Relaxed structures from a DFT study of Pb on Be's site in BeO (P63mc)

They can include metastable forms and reference structures, such as a clean host or a free molecule. Learned potentials proposed many of the starting structures, and made any amorphous part.

A periodic cell (Be51O52Pb, charge +2), relaxed in r2SCAN with forces of up to 0.15 eV/Å left:
104
Lattice="6.7271 6.991 0 -2.6908 9.3213 0 4.0363 2.3303 8.741" pbc="T T T"
Be 1.428 4.006 0.013
Be 5.294 6.082 0.014
Be 2.685 6.227 0.001
Be -1.28 8.41 0.01
Be 3.887 8.556 0.011
Be 0.157 10.864 0.013
Be 2.722 10.885 0.004
Be 5.309 11.016 0.011
Be 1.337 13.171 0.005
Be 4.011 13.228 0.004
O 1.337 3.877 1.648
O -0.001 6.214 1.645
O 5.37 6.224 1.65
O 1.342 8.544 1.645
O 4.044 8.543 1.642
O -1.348 8.555 1.641
O -0.008 10.863 1.648
O 5.395 10.878 1.642
O 4.026 3.872 1.657
O 2.693 6.216 1.652
O 2.704 10.875 1.651
O 4.028 13.217 1.651
O 6.725 8.544 1.961
Be 2.692 3.102 2.199
Be 4.016 5.422 2.195
Be 1.344 5.457 2.189
Be 0.013 7.757 2.194
Be 2.674 7.766 2.192
Be 1.367 10.086 2.188
Be 4.04 10.102 2.196
Be 2.69 12.427 2.188
Be 5.38 12.452 2.191
Be 4.033 14.759 2.193
Be 5.292 7.723 2.303
Be -1.264 10.044 2.304
Be 6.723 10.197 2.303
O 1.344 5.442 3.821
O -0.002 7.764 3.83
O 2.687 7.776 3.825
O 1.347 10.094 3.82
O 4.043 10.094 3.828
O 2.686 12.43 3.847
O 5.382 12.43 3.825
O 4.039 14.765 3.823
O 2.689 3.105 3.853
O 4.035 5.428 3.85
O 8.09 7.75 3.886
O 5.36 7.758 3.885
O 6.723 10.123 3.885
Be 4.036 3.88 4.338
Be 2.675 6.231 4.343
Be 2.692 10.854 4.341
Be 4.052 13.213 4.341
Be 1.338 3.908 4.371
Be 5.395 6.207 4.37
Be 1.338 8.544 4.364
Be 4.019 8.548 4.388
Be 6.727 8.547 4.399
Be 0.014 10.857 4.372
Be 5.365 10.89 4.388
Be 6.728 13.208 4.364
Be 5.387 15.514 4.391
O 2.673 6.241 5.985
O 5.407 6.225 6
O 4.033 8.539 6.024
O 9.412 8.52 6.001
O 1.334 8.553 6.014
O 6.734 8.553 6.03
O 2.692 10.845 5.984
O 5.366 10.883 6.024
O 8.051 10.894 6.001
O 4.065 13.21 5.985
O 6.738 13.209 6.014
O 5.378 15.517 6.028
O 4.035 3.884 6.123
Be 2.594 3.053 6.428
Be 4.034 5.55 6.42
Be 2.788 12.37 6.412
Be 8.056 7.737 6.545
Be 2.672 7.798 6.54
Be 5.392 7.788 6.544
Be 1.34 10.092 6.532
Be 4.044 10.078 6.543
Be 6.701 10.105 6.543
Be 5.413 12.431 6.54
Be 8.073 12.443 6.532
Be 4.043 14.749 6.537
Be 6.728 14.756 6.551
O 4.035 5.79 8.098
O 9.113 9.923 8.104
O 2.996 12.249 8.094
O 6.698 5.4 8.211
O 8.028 7.702 8.207
O 2.655 7.837 8.201
O 5.406 7.81 8.201
O 4.061 10.055 8.197
O 6.677 10.099 8.2
O 5.459 12.423 8.203
O 8.115 12.423 8.206
O 6.727 14.758 8.211
O 8.058 17.129 8.208
Pb 4.039 3.883 8.686
Be 4.048 8.543 8.74
Be 5.372 10.864 8.739

A periodic cell (Be51O52Pb), relaxed in r2SCAN with forces of up to 0.42 eV/Å left:
104
Lattice="6.7271 6.991 0 -2.6908 9.3213 0 4.0363 2.3303 8.741" pbc="T T T"
Pb 0.019 1.551 0.07
O 1.333 3.878 1.643
O 4.025 3.867 1.647
O -0.001 6.211 1.638
O 2.696 6.217 1.643
O 5.367 6.227 1.645
O 1.342 8.543 1.637
O 4.046 8.539 1.639
O -1.342 8.559 1.637
O -0.007 10.856 1.644
O 2.712 10.875 1.646
O 5.4 10.88 1.641
O 4.025 13.221 1.645
Be 2.68 3.094 2.181
Be 1.345 5.445 2.17
Be 4.025 5.424 2.182
Be 0.005 7.762 2.176
Be 2.685 7.77 2.175
Be 1.36 10.09 2.171
Be 4.055 10.095 2.177
Be 2.688 12.429 2.18
Be 5.38 12.442 2.175
Be 4.033 14.776 2.17
Be 5.328 7.743 2.331
O 6.725 8.545 2.26
Be -1.299 10.065 2.332
Be 6.724 10.157 2.332
O 2.683 3.098 3.839
O 4.028 5.417 3.834
O 1.349 5.451 3.805
O 0.003 7.754 3.821
O 2.677 7.779 3.815
O 1.36 10.091 3.805
O 4.052 10.092 3.822
O 2.687 12.429 3.83
O 5.378 12.441 3.815
O 4.039 14.772 3.809
O 5.298 7.726 3.932
O 8.146 7.713 3.931
O 6.72 10.191 3.933
Be 2.678 6.23 4.334
Be 6.727 8.547 4.301
Be 2.699 10.855 4.331
Be 4.047 13.221 4.33
Be 1.345 3.921 4.378
Be 4.03 3.874 4.371
Be 5.381 6.196 4.377
Be 1.337 8.543 4.354
Be 4.007 8.543 4.399
Be 0.029 10.853 4.378
Be 5.364 10.904 4.398
Be 6.731 13.204 4.354
Be 5.396 15.506 4.397
O 2.664 6.247 5.957
O 5.421 6.216 5.986
O 1.331 8.549 6.003
O 4.026 8.539 6.031
O 6.738 8.556 6.006
O 2.691 10.831 5.955
O 5.355 10.889 6.03
O 8.054 10.91 5.988
O 4.074 13.218 5.953
O 6.738 13.208 6.003
O 5.384 15.507 6.028
O 6.736 17.835 5.987
O 4.037 3.882 6.067
Be 4.035 5.548 6.467
Be 8.059 7.745 6.533
Be 2.672 7.791 6.546
Be 5.402 7.782 6.534
Be 9.327 10.046 6.477
Be 1.343 10.099 6.528
Be 6.709 10.103 6.534
Be 2.791 12.368 6.451
Be 5.406 12.435 6.546
Be 8.082 12.441 6.529
Be 4.039 14.742 6.535
Be 4.035 10.083 6.554
Be 6.729 14.754 6.55
O 4.029 5.901 8.017
O 9.023 9.87 8.028
O 3.102 12.189 7.999
O 6.701 5.395 8.197
O 8.021 7.674 8.198
O 5.428 7.827 8.195
O 2.631 7.859 8.2
O 4.066 10.026 8.2
O 6.653 10.107 8.193
O 5.492 12.434 8.202
O 8.118 12.431 8.192
O 6.729 14.758 8.204
O 8.057 17.129 8.192
Be 5.412 6.319 8.707
Be 4.049 8.533 8.724
Be 9.319 8.464 8.712
Be 6.73 8.561 8.724
Be 2.768 10.794 8.708
Be 5.368 10.867 8.724
Be 7.965 10.852 8.708
Be 4.155 13.157 8.711
Be 6.779 13.211 8.736
Be 9.395 13.332 8.713
Be 5.36 15.49 8.733
Be 8.043 15.578 8.736

A periodic cell (Be51O52Pb, charge -2), relaxed in r2SCAN with forces of up to 0.37 eV/Å left:
104
Lattice="6.7271 6.991 0 -2.6908 9.3213 0 4.0363 2.3303 8.741" pbc="T T T"
Be 4.187 8.603 0.006
Pb -0.089 1.642 0.196
O 5.362 6.239 1.646
O -1.338 8.535 1.64
O 4.013 13.232 1.649
O 1.326 3.884 1.659
O 4.02 3.874 1.652
O 0.001 6.204 1.659
O 2.694 6.221 1.66
O 1.329 8.542 1.651
O 3.974 8.547 1.734
O 0.028 10.868 1.675
O 2.707 10.888 1.658
O 5.368 10.931 1.72
Be 2.677 3.089 2.182
Be 1.346 5.446 2.177
Be 4.023 5.432 2.177
Be -0.005 7.765 2.17
Be 2.659 7.777 2.192
Be -1.334 10.098 2.225
Be 1.357 10.093 2.164
Be 4.043 10.103 2.204
Be 2.683 12.432 2.178
Be 5.365 12.46 2.187
Be 4.033 14.791 2.158
Be 5.276 7.774 2.348
O 6.674 8.587 2.425
Be 6.688 10.203 2.374
O 2.679 3.1 3.839
O 4.023 5.412 3.831
O 1.349 5.459 3.818
O 0 7.752 3.825
O 2.656 7.771 3.844
O 1.368 10.076 3.799
O 2.683 12.428 3.825
O 5.366 12.463 3.83
O 4.032 14.781 3.798
O 8.166 7.698 3.906
O 4.053 10.096 3.853
O 5.25 7.706 3.961
O 6.718 10.255 3.975
Be 6.726 8.553 4.206
Be 2.692 10.843 4.331
Be 4.041 13.236 4.332
Be 1.352 3.933 4.404
Be 4.025 3.872 4.373
Be 2.676 6.229 4.352
Be 5.375 6.194 4.38
Be 1.331 8.535 4.367
Be 3.991 8.541 4.429
Be 0.028 10.834 4.354
Be 5.356 10.924 4.435
Be 6.719 13.21 4.365
Be 5.396 15.518 4.385
O 2.675 10.799 5.92
O 4.069 13.238 5.928
O 6.75 17.805 5.948
O 4.045 3.881 6.035
O 2.67 6.232 5.962
O 5.44 6.218 5.97
O 1.332 8.524 6.012
O 6.748 8.564 6.006
O 8.075 10.915 5.998
O 6.716 13.211 5.996
O 5.389 15.511 6.02
O 4.024 8.534 6.056
O 5.352 10.894 6.06
Be 2.774 12.359 6.444
Be 2.64 3.036 6.476
Be 4.059 5.527 6.475
Be 5.417 7.789 6.544
Be 8.065 7.757 6.532
Be 1.347 10.081 6.522
Be 8.062 12.448 6.537
Be 4.043 14.743 6.533
Be 2.681 7.761 6.589
Be 4.024 10.098 6.592
Be 6.738 10.111 6.576
Be 5.366 12.438 6.589
Be 6.723 14.749 6.558
O 3.178 12.086 7.861
O 4.11 5.954 7.964
O 9.064 9.75 7.952
O 8.021 12.502 8.141
O 6.722 5.404 8.181
O 8.025 7.652 8.206
O 2.639 7.815 8.225
O 5.464 7.844 8.21
O 4.082 9.99 8.226
O 6.706 10.128 8.215
O 5.464 12.446 8.226
O 6.717 14.768 8.208
O 8.07 17.078 8.179
Be 5.439 6.306 8.688
Be 9.354 8.441 8.684
Be 4.049 8.505 8.733
Be 6.759 8.595 8.724
Be 2.757 10.836 8.681
Be 5.398 10.87 8.724
Be 3.993 13.139 8.703
Be 9.417 13.14 8.735
Be 6.738 13.218 8.733
Be 5.354 15.481 8.729
Be 8.064 15.546 8.732

A periodic cell (Be51O52Pb, charge -4), relaxed in r2SCAN with forces of up to 0.24 eV/Å left:
104
Lattice="6.7271 6.991 0 -2.6908 9.3213 0 4.0363 2.3303 8.741" pbc="T T T"
Be 5.458 10.687 0.003
Be -0.224 10.906 0.002
Pb 0.005 1.547 0.28
O 1.368 3.925 1.728
O 4.024 3.857 1.666
O 0.001 6.202 1.672
O 2.697 6.23 1.679
O 5.34 6.176 1.733
O -1.319 8.5 1.722
O 1.329 8.537 1.672
O 3.982 8.553 1.722
O 0.051 10.863 1.734
O 2.722 10.88 1.672
O 5.364 10.925 1.728
O 4.014 13.228 1.67
Be 2.68 3.093 2.199
Be 4.017 5.414 2.18
Be 1.352 5.454 2.17
Be 0.003 7.746 2.185
Be 2.673 7.78 2.185
Be 1.371 10.084 2.167
Be 4.059 10.097 2.209
Be 2.687 12.428 2.175
Be 5.372 12.449 2.18
Be 4.032 14.779 2.191
Be 5.316 7.748 2.285
Be -1.293 10.057 2.288
Be 6.72 10.165 2.291
O 6.728 8.546 2.471
O 4.01 5.403 3.844
O 1.338 5.476 3.813
O 2.665 7.779 3.841
O 1.385 10.068 3.809
O 2.688 12.425 3.827
O 5.372 12.461 3.835
O 4.046 14.775 3.824
O 2.684 3.097 3.854
O 0.015 7.74 3.853
O 8.197 7.68 3.946
O 4.055 10.092 3.86
O 5.244 7.709 3.954
O 6.705 10.252 3.955
Be 6.725 8.552 4.201
Be 2.662 6.234 4.337
Be 2.702 10.837 4.337
Be 4.052 13.235 4.333
Be 1.328 3.943 4.37
Be 4.024 3.87 4.377
Be 5.38 6.2 4.369
Be 1.344 8.527 4.387
Be 4 8.535 4.445
Be 0.046 10.831 4.367
Be 5.363 10.918 4.441
Be 6.72 13.206 4.388
Be 5.414 15.511 4.42
O 2.63 6.237 5.915
O 5.459 6.212 5.942
O 2.674 10.799 5.914
O 8.04 10.949 5.942
O 4.078 13.252 5.91
O 6.773 17.81 5.939
O 4.042 3.882 6.017
O 1.342 8.521 6.019
O 6.743 8.563 6.015
O 6.706 13.213 6.02
O 5.406 15.524 6.04
O 4.026 8.535 6.071
O 5.344 10.895 6.067
Be 2.611 3.063 6.431
Be 4.041 5.534 6.426
Be 2.772 12.376 6.414
Be 1.348 10.078 6.533
Be 8.061 12.448 6.534
Be 4.056 14.758 6.535
Be 2.703 7.737 6.634
Be 5.408 7.761 6.603
Be 8.084 7.801 6.6
Be 4.013 10.109 6.64
Be 6.742 10.102 6.604
Be 5.342 12.435 6.637
Be 6.729 14.754 6.579
O 4.03 6.059 7.812
O 8.878 9.793 7.819
O 3.23 12.113 7.801
O 6.76 5.431 8.155
O 8.036 7.668 8.233
O 2.618 7.849 8.245
O 5.458 7.827 8.24
O 6.636 10.13 8.237
O 5.491 12.448 8.247
O 8.061 12.465 8.155
O 6.729 14.758 8.22
O 8.053 17.059 8.155
O 4.053 10.004 8.252
Be 5.323 6.072 8.715
Be 4.043 8.504 8.73
Be 6.758 8.571 8.725
Be 9.534 8.702 8.738
Be 5.345 10.886 8.731
Be 8.21 10.898 8.719
Be 2.595 10.995 8.722
Be 6.758 13.205 8.737
Be 5.363 15.514 8.726
Be 8.06 15.561 8.737

A periodic cell (Be51O52Pb, charge -3, atomic moments summing to 0.6 μB), relaxed in r2SCAN with forces of up to 0.38 eV/Å left:
104
Lattice="6.7271 6.991 0 -2.6908 9.3213 0 4.0363 2.3303 8.741" pbc="T T T"
Be -1.442 8.679 0.003
Be 5.468 10.672 0.028
Be 2.741 10.886 0.003
Pb -0.044 1.544 0.276
O 1.348 3.902 1.681
O 4.02 3.857 1.661
O 0.004 6.197 1.666
O 2.696 6.225 1.67
O 5.334 6.189 1.705
O -1.317 8.492 1.726
O 1.328 8.539 1.666
O 3.986 8.545 1.712
O 0.028 10.855 1.685
O 2.713 10.88 1.668
O 5.357 10.928 1.735
O 4.011 13.225 1.665
Be 2.672 3.086 2.182
Be 1.348 5.443 2.17
Be 4.014 5.411 2.191
Be 0.004 7.739 2.191
Be 2.667 7.777 2.192
Be 1.363 10.087 2.172
Be 4.05 10.098 2.208
Be 2.686 12.428 2.182
Be 5.367 12.453 2.183
Be 4.028 14.775 2.179
Be 5.297 7.742 2.325
Be -1.31 10.044 2.278
Be 6.698 10.161 2.294
O 6.713 8.544 2.473
O 2.679 3.093 3.843
O 4.013 5.402 3.845
O 1.344 5.464 3.811
O 2.662 7.777 3.841
O 1.376 10.074 3.809
O 2.685 12.426 3.832
O 5.37 12.46 3.835
O 4.04 14.781 3.813
O 0.016 7.737 3.855
O 8.19 7.685 3.941
O 4.051 10.091 3.858
O 5.236 7.707 3.957
O 6.71 10.246 3.953
Be 6.725 8.552 4.199
Be 2.668 6.229 4.342
Be 2.698 10.844 4.341
Be 4.048 13.24 4.327
Be 1.335 3.934 4.378
Be 4.022 3.867 4.384
Be 5.378 6.194 4.373
Be 1.34 8.53 4.383
Be 3.991 8.541 4.445
Be 0.04 10.836 4.371
Be 5.361 10.918 4.43
Be 6.723 13.2 4.379
Be 5.41 15.507 4.408
O 2.644 6.237 5.933
O 5.462 6.218 5.95
O 2.672 10.812 5.93
O 4.088 13.254 5.911
O 4.041 3.883 6.036
O 1.343 8.521 6.017
O 6.743 8.564 6.015
O 8.051 10.934 5.965
O 6.713 13.21 6.014
O 5.405 15.522 6.038
O 6.76 17.819 5.958
O 4.023 8.546 6.071
O 5.347 10.895 6.063
Be 4.053 5.538 6.449
Be 2.782 12.386 6.428
Be 2.617 3.063 6.458
Be 1.348 10.077 6.536
Be 8.069 12.449 6.537
Be 4.054 14.755 6.534
Be 2.698 7.745 6.629
Be 5.404 7.775 6.57
Be 8.075 7.779 6.563
Be 4.009 10.113 6.633
Be 6.729 10.107 6.574
Be 5.36 12.437 6.603
Be 6.734 14.753 6.576
O 3.229 12.161 7.838
O 4.082 6.022 7.867
O 8.941 9.818 7.902
O 6.745 5.423 8.175
O 8.044 7.677 8.225
O 2.634 7.837 8.241
O 5.469 7.843 8.226
O 6.652 10.138 8.225
O 5.491 12.461 8.244
O 8.061 12.46 8.157
O 6.729 14.76 8.22
O 8.045 17.063 8.161
O 4.047 10.021 8.25
Be 5.385 6.246 8.688
Be 4.031 8.52 8.733
Be 6.758 8.587 8.734
Be 9.417 8.555 8.711
Be 5.345 10.875 8.736
Be 8.112 10.897 8.717
Be 4.037 13.179 8.699
Be 5.368 15.506 8.734
Be 8.072 15.554 8.738

A periodic cell (Be51O52Pb, charge -1, atomic moments summing to 0.6 μB), relaxed in r2SCAN with forces of up to 0.18 eV/Å left:
104
Lattice="6.7271 6.991 0 -2.6908 9.3213 0 4.0363 2.3303 8.741" pbc="T T T"
Pb -0.068 1.595 0.16
O 0 6.208 1.649
O 5.363 6.231 1.65
O -1.338 8.543 1.648
O 1.334 8.544 1.645
O 4.019 13.227 1.65
O 1.329 3.878 1.65
O 4.022 3.867 1.651
O 2.695 6.218 1.653
O 4.01 8.538 1.681
O 0.004 10.859 1.654
O 2.708 10.88 1.653
O 5.383 10.91 1.682
Be 2.677 3.088 2.181
Be 1.344 5.444 2.175
Be 4.024 5.424 2.182
Be -0.001 7.762 2.177
Be 2.67 7.773 2.186
Be 1.356 10.092 2.17
Be 4.05 10.098 2.189
Be 2.686 12.43 2.182
Be 5.372 12.452 2.184
Be 4.034 14.782 2.168
Be -1.313 10.07 2.295
Be 5.296 7.75 2.352
O 6.701 8.56 2.377
Be 6.704 10.181 2.353
O 2.68 3.097 3.84
O 4.024 5.413 3.834
O 1.35 5.455 3.813
O 0.004 7.751 3.827
O 2.666 7.775 3.831
O 1.365 10.084 3.805
O 4.052 10.093 3.838
O 2.686 12.428 3.83
O 5.372 12.452 3.824
O 4.035 14.777 3.807
O 8.164 7.701 3.925
O 5.265 7.713 3.952
O 6.718 10.23 3.955
Be 6.726 8.551 4.236
Be 2.678 6.229 4.346
Be 2.696 10.851 4.336
Be 4.044 13.229 4.333
Be 1.348 3.927 4.393
Be 4.026 3.872 4.376
Be 5.377 6.192 4.383
Be 1.334 8.539 4.364
Be 3.996 8.543 4.42
Be 0.03 10.844 4.372
Be 5.359 10.916 4.418
Be 6.726 13.206 4.362
Be 5.398 15.509 4.395
O 2.683 10.821 5.944
O 4.074 13.23 5.94
O 2.669 6.24 5.963
O 5.434 6.217 5.979
O 1.334 8.538 6.011
O 4.023 8.541 6.049
O 6.742 8.56 6.004
O 5.353 10.892 6.048
O 8.065 10.912 5.996
O 6.729 13.209 6.002
O 5.387 15.507 6.027
O 6.744 17.821 5.972
O 4.037 3.882 6.053
Be 2.62 3.046 6.479
Be 4.052 5.534 6.475
Be 5.409 7.786 6.539
Be 8.06 7.751 6.531
Be 1.346 10.092 6.532
Be 6.721 10.104 6.548
Be 2.78 12.373 6.46
Be 8.075 12.445 6.535
Be 4.041 14.742 6.537
Be 2.678 7.776 6.57
Be 4.026 10.094 6.577
Be 5.387 12.439 6.565
Be 6.727 14.752 6.556
O 3.134 12.17 7.937
O 4.086 5.925 7.987
O 9.026 9.803 7.992
O 6.715 5.401 8.194
O 8.021 7.661 8.202
O 2.639 7.829 8.216
O 5.447 7.841 8.204
O 4.065 10.016 8.217
O 6.675 10.123 8.207
O 5.483 12.443 8.215
O 8.072 12.462 8.168
O 6.726 14.762 8.208
O 8.063 17.102 8.19
Be 5.429 6.315 8.697
Be 9.336 8.448 8.7
Be 4.048 8.523 8.731
Be 6.745 8.577 8.726
Be 2.754 10.842 8.699
Be 5.373 10.871 8.726
Be 8.048 10.874 8.714
Be 4.099 13.149 8.7
Be 6.765 13.215 8.736
Be 9.42 13.244 8.722
Be 5.359 15.486 8.733
Be 8.057 15.561 8.737

A periodic cell (Be51O52Pb, charge +1, atomic moments summing to 0.9 μB), relaxed in r2SCAN with forces of up to 0.33 eV/Å left:
104
Lattice="6.7271 6.991 0 -2.6908 9.3213 0 4.0363 2.3303 8.741" pbc="T T T"
Pb 0.009 1.544 0.011
Be 2.731 10.882 0.001
Be 1.33 13.166 0.002
Be 4.009 13.236 0.001
O 1.333 3.877 1.648
O -0.002 6.214 1.644
O 5.368 6.225 1.65
O 1.341 8.544 1.644
O 4.045 8.541 1.644
O -1.345 8.558 1.642
O -0.009 10.86 1.649
O 2.707 10.875 1.65
O 5.396 10.879 1.644
O 4.026 13.219 1.649
O 4.025 3.869 1.654
O 2.693 6.216 1.651
O 6.724 8.545 2.103
Be 2.686 3.099 2.192
Be 4.021 5.423 2.19
Be 1.343 5.451 2.182
Be 0.008 7.761 2.188
Be 2.679 7.768 2.186
Be 1.362 10.089 2.182
Be 4.046 10.099 2.188
Be 2.689 12.428 2.186
Be 5.379 12.446 2.185
Be 4.033 14.766 2.184
Be 5.312 7.733 2.319
Be -1.284 10.055 2.32
Be 6.723 10.175 2.32
O 2.685 3.102 3.846
O 1.345 5.445 3.816
O 4.032 5.426 3.842
O -0.001 7.762 3.829
O 2.683 7.777 3.823
O 1.35 10.093 3.815
O 4.046 10.093 3.827
O 2.687 12.429 3.839
O 5.381 12.433 3.822
O 4.039 14.768 3.819
O 5.339 7.748 3.912
O 8.107 7.738 3.913
O 6.721 10.146 3.913
Be 2.676 6.229 4.341
Be 2.694 10.856 4.338
Be 4.048 13.216 4.338
Be 1.341 3.912 4.378
Be 4.033 3.878 4.36
Be 5.388 6.203 4.376
Be 1.338 8.544 4.361
Be 4.015 8.546 4.395
Be 6.727 8.548 4.389
Be 0.018 10.857 4.377
Be 5.364 10.895 4.395
Be 6.728 13.206 4.361
Be 5.389 15.512 4.396
O 2.668 6.244 5.974
O 5.412 6.222 5.996
O 4.029 8.54 6.029
O 9.417 8.517 5.996
O 1.332 8.552 6.01
O 6.735 8.554 6.031
O 2.691 10.839 5.972
O 5.362 10.885 6.029
O 8.052 10.901 5.997
O 4.069 13.213 5.971
O 6.738 13.21 6.01
O 5.38 15.513 6.03
O 4.036 3.884 6.08
Be 4.033 5.544 6.446
Be 2.784 12.372 6.435
Be 2.601 3.057 6.456
Be 8.06 7.74 6.546
Be 2.671 7.795 6.544
Be 5.393 7.784 6.546
Be 1.341 10.096 6.532
Be 6.705 10.107 6.546
Be 5.409 12.434 6.544
Be 8.077 12.442 6.533
Be 4.04 14.746 6.538
Be 4.039 10.081 6.55
Be 6.728 14.756 6.553
O 3.047 12.22 8.048
O 4.032 5.846 8.056
O 9.069 9.897 8.066
O 6.7 5.4 8.205
O 8.025 7.69 8.205
O 2.645 7.847 8.201
O 5.416 7.819 8.202
O 4.063 10.041 8.2
O 6.665 10.103 8.2
O 5.473 12.429 8.203
O 8.114 12.428 8.201
O 6.727 14.758 8.209
O 8.057 17.126 8.202
Be 5.436 6.326 8.733
Be 9.326 8.441 8.736
Be 4.047 8.539 8.736
Be 6.725 8.559 8.738
Be 2.761 10.769 8.732
Be 5.37 10.866 8.735
Be 7.947 10.869 8.733
Be 4.171 13.177 8.734
Be 9.371 13.337 8.734

A periodic cell (Be111O112Pb, charge +2), relaxed in r2SCAN:
224
Lattice="-1.3454 11.6517 -4.3705 -9.4179 6.991 4.3705 9.4179 -2.3303 8.741" pbc="T T T"
O -1.346 8.557 -2.724
O -2.694 10.886 -2.724
O 0.005 10.885 -2.724
O -4.028 13.197 -2.722
Be -1.345 10.092 -2.169
Be -2.778 12.377 -2.056
O 0.001 3.463 -0.639
O -1.374 5.514 -0.54
O -2.696 7.791 -0.538
O 0.001 7.793 -0.537
O -4.037 10.1 -0.534
O -1.346 10.11 -0.53
O 1.346 10.102 -0.535
O -5.379 12.426 -0.534
O -2.713 12.415 -0.471
O -6.708 14.742 -0.539
Pb 0.002 1.556 -0.048
Be -1.428 4.033 0.013
Be -2.714 6.26 0.002
Be 0.002 6.264 0.001
Be -4.035 8.551 -0.002
Be -1.346 8.555 0.004
Be 1.352 8.553 0.003
Be -5.376 10.877 0.001
Be -2.695 10.858 0.037
Be 0.004 10.857 0.037
Be -6.72 13.202 -0.003
Be -4.052 13.209 0.037
Be -1.344 13.203 0.047
Be -8.045 15.492 0.001
Be -5.373 15.53 0.002
Be -9.331 17.72 0.011
O -4.024 3.878 1.648
O -1.334 3.884 1.649
O -4.021 8.549 1.646
O -6.692 8.554 1.619
O -8.048 10.902 1.619
O 2.676 10.878 1.646
O -9.418 13.214 1.649
O -6.715 13.216 1.645
O -5.376 15.538 1.648
O 1.336 3.882 1.65
O -5.373 6.211 1.652
O -2.688 6.22 1.653
O 0.002 6.22 1.651
O 2.692 6.217 1.655
O -1.34 8.549 1.651
O 1.346 8.547 1.652
O 4.033 8.545 1.652
O -5.377 10.877 1.654
O -2.691 10.87 1.669
O -0.005 10.87 1.667
O -4.039 13.208 1.668
O -1.346 13.204 1.67
O -8.066 15.534 1.651
O 0.001 1.554 1.965
Be -2.695 3.11 2.203
Be 2.698 3.108 2.204
Be -4.024 5.436 2.187
Be 4.031 5.429 2.188
Be -1.345 5.468 2.2
Be 1.349 5.467 2.2
Be -5.337 7.763 2.17
Be -2.677 7.776 2.189
Be 0.001 7.779 2.191
Be 2.682 7.77 2.189
Be -6.712 10.107 2.161
Be -4.031 10.098 2.193
Be -1.346 10.096 2.202
Be 1.335 10.096 2.193
Be 3.995 10.095 2.171
Be -5.379 12.432 2.191
Be -2.692 12.425 2.2
Be 0.002 12.425 2.199
Be -8.055 12.47 2.17
Be -9.415 14.769 2.185
Be -6.715 14.765 2.186
Be -4.04 14.759 2.195
Be -8.047 17.073 2.196
Be 1.436 0.725 2.314
Be 0.001 3.211 2.316
O -7.764 7.591 3.731
O 6.422 9.923 3.732
O 4.039 0.78 3.837
O -2.679 3.101 3.842
O 2.684 3.099 3.843
O 5.379 3.107 3.835
O -6.675 5.374 3.83
O -4.013 5.427 3.835
O -1.339 5.436 3.843
O 1.344 5.434 3.843
O 4.022 5.415 3.836
O 5.334 7.704 3.829
O -5.301 7.757 3.83
O -2.667 7.767 3.839
O 0.001 7.765 3.841
O 2.674 7.758 3.839
O -6.748 10.087 3.836
O -4.038 10.099 3.842
O -1.35 10.097 3.846
O 1.323 10.096 3.841
O 3.958 10.089 3.83
O -5.383 12.427 3.84
O -2.691 12.427 3.844
O 0 12.428 3.842
O -8.041 12.504 3.831
O -6.715 14.78 3.836
O -4.04 14.757 3.837
O 1.369 0.763 3.9
O 0.001 3.131 3.903
Be -2.692 15.511 4.343
Be 4.034 -0.774 4.37
Be 2.709 1.557 4.407
Be 5.381 1.56 4.368
Be -1.356 3.897 4.409
Be 1.36 3.895 4.408
Be 4.035 3.874 4.375
Be -5.339 6.192 4.37
Be -2.678 6.217 4.374
Be 0.003 6.218 4.378
Be 2.686 6.208 4.374
Be 5.357 6.17 4.371
Be 6.643 8.399 4.381
Be -6.557 8.544 4.383
Be -3.984 8.547 4.374
Be -1.334 8.546 4.375
Be 1.335 8.543 4.373
Be 3.999 8.523 4.369
Be -5.361 10.886 4.377
Be -2.688 10.876 4.376
Be -0.012 10.874 4.375
Be 2.641 10.874 4.374
Be 5.213 10.875 4.383
Be -7.988 11.023 4.385
Be -6.7 13.249 4.375
Be -4.033 13.2 4.37
Be -1.344 13.196 4.371
Be 1.344 13.2 4.369
Be -5.378 15.545 4.368
O 6.695 -0.767 5.99
O 2.695 1.556 6.039
O 5.38 1.556 6.024
O -1.349 3.89 6.043
O 1.353 3.888 6.043
O 4.036 3.881 6.022
O 6.718 3.898 6.014
O -5.376 6.213 6.019
O -2.684 6.215 6.025
O 0.002 6.214 6.033
O 2.689 6.211 6.026
O 5.377 6.214 6.02
O -6.733 8.535 6.018
O -4.03 8.544 6.022
O -1.339 8.544 6.027
O 1.343 8.543 6.027
O 4.034 8.543 6.017
O -5.392 10.865 6.021
O -2.694 10.873 6.023
O -0.002 10.875 6.023
O 2.689 10.87 6.022
O -4.044 13.189 6.018
O -1.346 13.2 6.026
O 1.354 13.189 6.017
O -2.699 15.502 5.992
Be 6.715 0.787 6.531
Be 8.057 3.149 6.539
Be 2.686 7.765 6.548
Be -4.062 14.725 6.54
Be -1.344 14.741 6.531
Be 4.034 0.777 6.56
Be 0.001 3.106 6.562
Be 2.699 3.106 6.565
Be 5.379 3.113 6.553
Be -4.027 5.434 6.553
Be -1.343 5.442 6.562
Be 1.347 5.44 6.561
Be 4.034 5.431 6.553
Be 6.721 5.446 6.554
Be -5.352 7.758 6.567
Be -2.684 7.77 6.55
Be 0.001 7.77 6.553
Be 5.358 7.751 6.565
Be -4.032 10.097 6.558
Be -1.346 10.102 6.55
Be 1.337 10.099 6.553
Be 4.01 10.086 6.566
Be -2.694 12.42 6.553
Be 0.002 12.42 6.552
Be 2.696 12.418 6.555
O 4.038 0.775 8.209
O 6.749 0.766 8.207
O 0.002 3.1 8.203
O 2.698 3.104 8.207
O 5.384 3.109 8.207
O -4.038 5.442 8.2
O -1.34 5.442 8.232
O 1.343 5.441 8.231
O 4.042 5.435 8.201
O -2.694 7.775 8.196
O 0.002 7.765 8.228
O 2.699 7.772 8.196
O -1.346 10.105 8.2
O 1.347 10.104 8.2
O -2.692 12.429 8.206
O 0.003 12.428 8.207
O -1.344 14.782 8.206
Be 5.362 1.567 8.743
Be 1.35 3.859 8.714
Be 4.038 3.884 8.738
Be -2.711 6.229 8.711
Be 0.002 6.217 8.705
Be 2.715 6.225 8.711
Be -1.363 8.562 8.71
Be 1.366 8.56 8.71
Be -2.694 10.876 8.734
Be 0 10.874 8.733
Be -1.344 13.18 8.74
O 1.358 3.85 10.363
O -1.368 8.572 10.361
O 0.002 6.215 10.506
Be -1.447 5.379 10.787
Be 1.45 5.378 10.786
Be 0.001 7.888 10.786
Be 2.72 3.072 10.911
